Calculated properties

Compound; Space group; Case; Functional; Remark; Calculated band-gap energy [eV]; measured
Si2GeO6; C2; +2.4% biaxial strain in the (001) plane; GW (G0W0 from PBE); -; 7.88; -
antifluorite Be₂C; -; uniaxial [110] strain of +3%; HSE06@PBE; -; 1.67; -
NaLiB₂F₈; Amm2; -0.5% equibiaxial strain in (010); DFT (PBEsol); -; 8.15; -
zinc blende GaBi; F4̄3m; -; HSE06+D3(BJ); -; 0.00; -
PdPt₂Si₃; P4mm; -; DFT (PBEsol); -; 0.00; -
GaAl5As6; Pm; -; DFT (PBEsol); -; 1.33; -
ilmenite-type LiNbO3; R-3; -; HSE06@PBE; -; 5.88; LiNbO3 (phase not stated): band gap = 4.19 eV (6 K, indirect, optical absorption)
wurtzite ZnSe; P63mc; at 2 GPa; DFT (PBE); -; 1.32; ZnSe (wurtzite, P63mc) at ambient pressure: band gap = 2.8 eV (0 K, direct)
Na2PtC2; P-3m1; -; HSE06@PBE; -; 0.99; -
InGa₅Te₅Se; -; isolated sheet, isotropic in-plane strain of +1.5%; RPBE; -; 1.30; -
tetragonal Nb₅Ge₃; -; -; DFT-LDA; -; 0.00; band gap = 0 eV (a metal, no gap)
alpha-Si₃N₄; P31c; +0.5% equibiaxial strain in (112̄0); RPBE; -; 4.79; unstrained Si3N4 (P31c): optical gap = 5.6 eV (powder, diffuse reflectance edge)
Co₃Pt₂Ni₃; P4̄m2; +2% biaxial strain parallel to (001), zero out-of-plane strain; DFT (PBEsol); -; 0.00; -
NaBiS₂; R3̄m; -; GW (G0W0 from PBE); -; 2.17; NaBiS2 (alloy, Fm-3m): band gap = 1.4 eV (nanostructure, optical absorption)
B2 MnRh; -; -; optB88-vdW; -; 0.00; -
LiBiBr4; -; sheet, +0.5% biaxial strain in its plane; GLLB-SC; -; 4.34; -
L12 LuPd₃; -; -; r2SCAN meta-GGA; -; 0.00; band gap = 0 eV (a metal, no gap)
SnGeSe₂; Pmc2₁; +1.5% biaxial strain parallel to (001), zero out-of-plane strain; HSE06@PBE; -; 1.11; -
Al₆P₃As₂Sb; P3m1; fixed Ga₆P₃As₂Sb cell; PBE0; -; 1.77; -
rhombohedral In₂O₃; -; -; DFT-LDA; -; 1.09; optical gap = 3.7 eV (corundum (α))
BaPbSn₂O₆; Amm2; -; HSE06@PBE; -; 2.65; -
Cd₂ZnS₃; I4̄m2; ε = +3% along [100], all other strain components zero; HSE06@PBE; -; 2.11; -
K₂CuAs; Cmcm; -1.5% equibiaxial strain in (001); PBE0; -; 2.46; -
Y2CuO4; I4/mmm; on the lattice of Pr2CuO4; DFT (PBEsol); -; 0.00; -
Cd3SSeTe; Cm; Cm order with 57% unlike pairs; HSE06@PBE; -; 1.27; -
LiCl; Fm3̄m; under 3 GPa pressure; r²SCAN+D3(BJ); -; 7.67; LiCl (Fm-3m) at ambient pressure: band gap = 9.4 eV
cinnabar-type CdTe; P3121; -; r²SCAN0; doubtful: the step to a band edge, which was taken from another method's bands, may not hold here; 1.75; CdTe (F-43m): band gap = 1.4 eV (298 K, direct)
PtCo3SiS2; R-3m; at 5 GPa; DFT (PBE); -; 0.00; -
InGa₃O₆; R3; uniaxial [0001] strain of +1.5%; HSE06@PBE; -; 3.73; In0.5Ga1.5O3 (alloy, monoclinic beta-Ga2O3 type (dominant), C2/m): band gap = 4.55 eV (film)
MgLaYO₄; I4mm; -; HSE06@PBE; -; 4.52; -
A-type La₂O₃; -; -3% equibiaxial strain in (0001); DFT (PBE); -; 3.72; unstrained La2O3 (hexagonal, P-3m1): band gap = 5.8 eV
YPb2TaO6; Amm2; +4.5% uniaxial strain along [010]; PBE0; -; 4.58; -